Formula  Space group  System  Theory  Remark  Result  expt.
monoclinic OsGe2  C2/m  -  BLYP  -  formation enthalpy 0.08 eV atom⁻¹  -
orthorhombic CdGdCsSe3  Cmcm  -  vdW-DF2  -  V/N 35.1 Å3/atom  volume = 31.48 Å³/atom (153 K, diffraction)
rhombohedral SbAs  R3m  -  rev-vdW-DF2  -  theoretical VBM–CBM gap 0.00 eV  band gap = 0 eV (metallic, no gap)
tetragonal CoLaGe3  I4mm  -  vdW-DF2  -  V/N 21.1 Å3/atom  volume = 18.67 Å³/atom (diffraction)
hexagonal In2BP3O12  P6_3/m  -  PBE+D3  -  lattice parameter a 8.226 Å; lattice parameter c 7.845 Å  a = 8.17, c = 7.737 Å (293 K, diffraction)
double perovskite WMgBa2O6  -  with r2SCAN cell and atomic positions  B3LYP  -  theoretical min. direct gap 4.75 eV  -
W  Im-3m  -  DFT-r2SCAN  -  bulk modulus 322 GPa  bulk modulus = 300 GPa (single crystal, from single-crystal elastic constants)
TlAsS2  P21/c  on the r2SCAN+rVV10 structure  HISS  -  theoretical min. direct gap 2.63 eV  band gap = 1.8 eV (lorandite)
tetragonal ErPO4  I4_1/amd  -  r2SCAN+D4  4f levels left out  theoretical VBM–CBM gap 7.00 eV  -
ZnWO4  P2/c  -  optB88-vdW  -  theoretical VBM–CBM gap 2.85 eV  -
alpha-WCl6  -  -  PBE0  -  theoretical VBM–CBM gap 3.70 eV  -
pyrite-type RhSe2  -  -  RPBE  -  V/N 19.2 Å3/atom  volume = 17.84 Å³/atom (diffraction)